DFT results

In4GaN5 (I-4) by GGA-PBEsol → mean atomic volume 14.6 Å3/atom
BaSrMgAs2 (Cm) by GGA-PBEsol (remark: doubtful) → mean clamped-ion dielectric constant 9.294, static refractive index n(0) averaged over directions 3.049
Cu3BiS4 (P-43m) by SOGGA (remark: without LO-TO splitting) → highest Γ-point phonon frequency 302 cm-1
HgZn2CdSSe3 (Cm), +0.75% biaxial strain in the (001) plane by GGA-PBEsol → theoretical band gap 0.32 eV
orthorhombic Sc2ZnSb (Amm2) by GGA-PBEsol → mean atomic volume 20.9 Å3/atom
ScInBiO2 (I4mm) by SevenNet-0 (machine-learned potential) (remark: doubtful: the cell and its end members may not have kept one structure) → ΔE_mix vs. I4/mmm Sc2BiO2 and I4/mmm In2BiO2 -58.16 meV atom⁻¹
trigonal AlSCl (P3m1), +0.5% uniaxial strain along [1-100] by r²SCAN+D3(BJ) → lowest q = 0 optical phonon frequency ν_opt (minus sign if imaginary) 79.50 cm-1
tetragonal MnFeSi4 (P4/mmm) by LAK → theoretical band gap 0.00 eV
monoclinic WMo5 (C2/m) by GGA-PBEsol → mean atomic volume 15.4 Å3/atom
orthorhombic ordered Sc0.75Ga0.25N (Cmmm) by GLLB-SC → theoretical band gap 1.99 eV
Pd3FeAg2 (P4/mmm) by GGA-PBEsol (remark: doubtful: it relaxed to a cell whose proportions differ from the given one's by over 8%) → lowest q = 0 optical phonon frequency ν_opt (minus sign if imaginary) 69.78 cm-1
monoclinic Cs2KInBr2Cl2 (P2/m) by HSE (remark: doubtful: it includes the strain energy of another functional's geometry) → ΔE_mix vs. P2/m Cs2KInBr4 and P2/m Cs2KInCl4 8.934 meV atom⁻¹
tetragonal ordered Zn0.25Cd0.5Hg0.25S (P-42m) by PBEsol+U → mean atomic volume 23.2 Å3/atom
orthorhombic LuAuOS (Cmme) by HSE → E_f -1.97 eV/atom
tetragonal LiBGeO4 (I-4) by HSE → mass density 3.655 g/cm3, average nearest-neighbor distance ⟨d_NN⟩ 1.586 angstrom, lattice constant a 4.499 angstrom, c lattice constant 6.931 angstrom, avg. NN distance at the Ge site (4 neighbors) 1.752 angstrom; vs measured: a = 4.508 Å (powder XRD)
monoclinic ZrMo2O8 (C2/c) by GW (G0W0 from r²SCAN) → theoretical band gap 4.59 eV
tetragonal ZrNbBi (I4/mmm) by optB88-vdW → N(E) within ~0.2 eV of E_F 0.623 states/eV per atom
monoclinic ordered YAl0.5In0.5O3 (Cm), -2% biaxial strain in the (100) plane by r²SCAN (remark: without LO-TO splitting) → highest Γ-point phonon frequency 769 cm-1
cubic Nb3Ge (Pm-3m) by r²SCAN → mass density 8.536 g/cm3, average nearest-neighbor distance ⟨d_NN⟩ 2.891 angstrom, lattice constant a 4.089 angstrom, avg. NN distance at the Nb site (12 neighbors) 2.891 angstrom; vs measured: Nb3Ge (β-W type, Pm-3n): density = 8.47 g/cm³ (X-ray density)
cubic ordered Mg0.75Cd0.25Se (P-43m) by HSE (remark: doubtful: it includes the strain energy of another functional's geometry) → ΔE_mix vs. F-43m MgSe and F-43m CdSe 0.323 meV atom⁻¹
cubic NiGaP (F-43m) by GGA-PBEsol → room-temperature resistivity 21.5 μΩ-cm
anatase TiO2 (I41/amd), +1.6% uniaxial strain along [001] by DD-RSH-CAM → theoretical lowest direct bandgap 5.080 eV; vs measured: unstrained TiO2 (anatase, I41/amd): smallest direct gap = 3.98 eV (experiment quoted from earlier work)
monoclinic Ga2O3, -2.4% uniaxial strain along [100] by GGA-PBEsol → strain energy 2.796 meV atom⁻¹, uniaxial stress σ (positive in tension) -3.206 GPa
cubic Cs2Pt (Fm-3m) by HSE → mass density 5.472 g/cm3, average nearest-neighbor distance ⟨d_NN⟩ 3.568 angstrom, lattice constant a 8.240 angstrom, avg. NN distance at the Cs site (4 neighbors) 3.568 angstrom
monoclinic MgCu2Ga (C2/m) by optPBE-vdW → theoretical band gap 0.00 eV
tetragonal Ca4Pt2FeNiN2 (I4/mmm), +1.6% biaxial strain in the (001) plane, other dimensions held by GGA-PBEsol (remark: without LO-TO splitting) → highest Γ-point phonon frequency 870 cm-1
cubic ordered In0.25Al0.75Sb (P-43m) by DFT-LDA → mean atomic volume 30.0 Å3/atom
Rb2AuCuTe2 (P-6m2) by DFT-LDA → theoretical band gap 0.00 eV
Rb2NaInI3Cl (Pm) by GGA-PBEsol → conduction-band effective mass 0.52 m0
BaIrGeO6 (P312) by HSE (remark: not the ground state) → mean atomic volume 14.5 Å3/atom
orthorhombic ordered In0.2Ga0.2Al0.6Sb (Imm2) by GGA-PBEsol → E_f -0.10 eV/atom
tetragonal CuGaBr4 (I-4) by PET-OMAD-S+D3(BJ) (machine-learned potential) → mean atomic volume 25.8 Å3/atom